{"compound": "Al2N3Sc", "space_group": "No. 71", "system": "B_Al, site fraction 1/10", "method": "DFT-HSE06", "theoretical maximum gap around the Fermi energy [eV]": 2.687, "theoretical HOMO-LUMO gap [eV]": 2.687}
{"compound": "WSSe", "space_group": "Pm", "system": "neutral Se vacancy (site 3 of 4), 24-atom cell", "method": "GFN1-xTB (tight binding)", "remark": "doubtful: it relaxed to a cell whose proportions differ from the given one's by over 8%", "theoretical maximum gap around the Fermi energy [eV]": 0.319, "theoretical HOMO-LUMO gap [eV]": 0.319, "observed": "WSSe (P3m1): optical gap 1.89 eV (film, 1 layer, 4 K, reflectance contrast and photoluminescence)"}
{"compound": "wurtzite ZnSe", "space_group": "P63mc", "system": "As substituting for Se, 25% As", "method": "DFT-PBE", "theoretical maximum gap around the Fermi energy [eV]": 0.307, "theoretical HOMO-LUMO gap [eV]": 0.000, "observed": "undoped ZnSe (wurtzite, P63mc): band gap 2.8 eV"}
{"compound": "Ge3N8Si2Sn", "space_group": "No. 44", "method": "mBJ", "theoretical maximum gap around the Fermi energy [eV]": 3.390, "theoretical HOMO-LUMO gap [eV]": 3.390}
{"compound": "Mn2O7V2", "space_group": "No. 12", "system": "Mn_i^0, supercell size: 33 atoms", "method": "DFT-HSE06", "theoretical maximum gap around the Fermi energy [eV]": 0.322, "theoretical HOMO-LUMO gap [eV]": 0.322, "M_tot per cell [Bohr magnetons]": 37, "largest on-site spin moment [Bohr magnetons]": 3.993, "observed": "undoped Mn2O7V2 (beta, monoclinic thortveitite-like, C2/m): band gap 1.75 eV (powder, UV-vis diffuse reflectance)"}
{"compound": "schafarzikite-type O4Sb2Zn", "system": "Cu_Zn, site fraction 1/4", "method": "r2SCAN+rVV10", "remark": "doubtful", "theoretical maximum gap around the Fermi energy [eV]": 1.260}
{"compound": "CdIn4O8Zn", "space_group": "No. 216", "system": "N_O (next to 1 Cd and 3 In), x_N = 6.25%", "method": "DFT-PBEsol", "theoretical maximum gap around the Fermi energy [eV]": 0.346, "theoretical HOMO-LUMO gap [eV]": 0.000}
{"compound": "GaAl5As6", "space_group": "Pmm2", "method": "DFT-HSE06", "theoretical maximum gap around the Fermi energy [eV]": 2.113, "theoretical HOMO-LUMO gap [eV]": 2.113}
{"compound": "ordered W0.5Mo0.5S2", "space_group": "No. 187", "method": "optB88-vdW", "theoretical maximum gap around the Fermi energy [eV]": 0.801, "theoretical HOMO-LUMO gap [eV]": 0.801, "observed": "W0.5Mo0.5S2 (alloy, P63/mmc): band gap 1.4 eV (photoluminescence at ambient conditions)"}
{"compound": "F4FeNi", "space_group": "No. 65", "system": "v_F^0 (next to 1 Fe and 2 Ni), supercell size: 24 atoms", "method": "DFT-PBE", "remark": "doubtful: the moment doesn't fit the electron count, so bands are partly filled on this k-mesh", "theoretical maximum gap around the Fermi energy [eV]": 0.221, "theoretical HOMO-LUMO gap [eV]": 0.000}
{"compound": "ordered Ge0.25Si0.75", "space_group": "No. 156", "method": "DFT (LDA)", "theoretical maximum gap around the Fermi energy [eV]": 0.235, "theoretical HOMO-LUMO gap [eV]": 0.235}
{"compound": "SiGe", "space_group": "P-3m1", "system": "Pb substituting for Ge (site 2 of 3), 4.17% Pb", "method": "PBE0", "theoretical maximum gap around the Fermi energy [eV]": 1.371, "theoretical HOMO-LUMO gap [eV]": 1.371, "observed": "Si0.5Ge0.5 (alloy, amorphous): optical gap 1.43 eV (film, hydrogenated a-Si,Ge:H, about 50 at.% Ge, magnetron sputtered, Tauc plot)"}
{"compound": "Li2PNO2", "space_group": "Cmc21", "system": "C substituting for N, 12.5% C", "method": "DFT-PBEsol", "theoretical maximum gap around the Fermi energy [eV]": 4.062, "theoretical HOMO-LUMO gap [eV]": 1.083}
{"compound": "Mg3Sb2", "space_group": "No. 164", "system": "Cu_i^0, supercell size: 30 atoms", "method": "TPSS", "theoretical maximum gap around the Fermi energy [eV]": 0.219, "theoretical HOMO-LUMO gap [eV]": 0.000, "observed": "undoped Mg3Sb2 (hexagonal, P-3m1): band gap 0.82 eV"}
{"compound": "Al6C3N2", "space_group": "No. 166", "system": "N_Al^0 (next to 1 C and 3 N), supercell size: 33 atoms", "method": "PBE0", "theoretical maximum gap around the Fermi energy [eV]": 2.331, "theoretical HOMO-LUMO gap [eV]": 2.331}
{"compound": "Ge2HfO8Zr", "space_group": "No. 82", "method": "DFT-PBE", "theoretical maximum gap around the Fermi energy [eV]": 4.159, "theoretical HOMO-LUMO gap [eV]": 4.159}
{"compound": "ordered Mg0.75Cd0.25S", "space_group": "No. 221", "method": "DFT-PBEsol", "theoretical maximum gap around the Fermi energy [eV]": 0.358, "theoretical HOMO-LUMO gap [eV]": 0.358}
{"compound": "vacancy-ordered double perovskite Cl6Rb2Te", "method": "PBEsol0", "theoretical maximum gap around the Fermi energy [eV]": 4.273, "theoretical HOMO-LUMO gap [eV]": 4.273, "observed": "optical gap 2.38 eV (300 K, diffuse reflectance)"}
{"compound": "ferroelectric NNaO2", "method": "DFT-r2SCAN", "theoretical maximum gap around the Fermi energy [eV]": 2.787, "theoretical HOMO-LUMO gap [eV]": 2.787, "observed": "optical gap 3.14 eV (293.15 K, optical absorption edge)"}
{"compound": "ordered WS0.5Se1.5", "space_group": "No. 31", "system": "S_i^0, supercell size: 24 atoms", "method": "optB88-vdW", "theoretical maximum gap around the Fermi energy [eV]": 0.709, "theoretical HOMO-LUMO gap [eV]": 0.709}
{"compound": "ordered In0.5Ga0.5N", "space_group": "No. 8", "system": "Sn_Ga (site 2 of 3), site fraction 1/9", "method": "DFT-PBEsol", "theoretical maximum gap around the Fermi energy [eV]": 0.222, "theoretical HOMO-LUMO gap [eV]": 0.000, "observed": "In0.5Ga0.5N (alloy, wurtzite, P63mc): band gap 1.75 eV (film, 295 K, optical absorption)"}
{"compound": "Cd2MgSSe2", "space_group": "No. 44", "system": "Br_S, ε_biaxial = -1.2%, strain plane (001) in the ordered-cell basis, doping level 1/5", "method": "DFT (LDA)", "theoretical maximum gap around the Fermi energy [eV]": 0.747, "theoretical HOMO-LUMO gap [eV]": 0.000}
{"compound": "rutile GeO2", "space_group": "No. 136", "system": "-2% biaxial strain in the (001) plane", "method": "DFT-PBE", "theoretical maximum gap around the Fermi energy [eV]": 1.847, "theoretical HOMO-LUMO gap [eV]": 1.847, "observed": "unstrained GeO2 (rutile, P42/mnm): band gap 4.68 eV (10 K, optical absorption)"}
{"compound": "SrSe", "space_group": "I4/mmm", "system": "under +3% of biaxial strain in the (001) plane", "method": "HSE06+D3(BJ)", "theoretical maximum gap around the Fermi energy [eV]": 3.087, "theoretical HOMO-LUMO gap [eV]": 3.087, "observed": "unstrained SrSe (NaCl type, Fm-3m): band gap 3.81 eV (single crystal, 2 K, indirect, X conduction band to Gamma valence band)"}